DFT results

revPBE predicts that O3 Pb1 Si1 (space group R32) has a calculated min. direct gap of 0.950 eV.

r2SCAN meta-GGA predicts that NaCuO (space group I4/mmm) has an average volume per atom of 15 A^3/atom. Experiment gives it a volume of 15.27 Å³/atom (diffraction).

SevenNet-0 (machine-learned potential) gives wurtzite InSb (space group P63mc) (-0.8% uniaxial strain along [1-100]) an energy difference ΔE with respect to the unstrained lattice of 0.256 meV atom⁻¹ and a uniaxial tensile stress (negative in compression) of -0.279 GPa.

AM05 predicts that orthorhombic LaCrO3 (remark: not the ground state; doubtful: it includes the strain energy of another functional's geometry) has a ΔHf of -2.8 eV/atom. Experimentally, it has a formation enthalpy of -3.184 eV/atom (298.15 K, from solid-state cell emf measured at 875-1175 K).

DFT-LDA gives F2 Ge1 (space group Pnma) (+3% equibiaxial strain in (010)) an average volume per atom of 15 A^3/atom. As measured, unstrained F2 Ge1 (P212121) has a volume of 16.73 Å³/atom (diffraction).

GGA-PBEsol predicts that Ca1 In2 Sn1 (space group P4/mmm) has an average volume per atom of 25 A^3/atom.

GGA-PBEsol gives Ge1 O4 Sn1 (space group Cmmm) (remark: doubtful: it includes the strain energy of another functional's geometry) a ΔHf of -1.7 eV/atom.

GGA-PBEsol gives Li2I3 (space group R-3c) (at 2 GPa) a volumetric change of -7.936 %.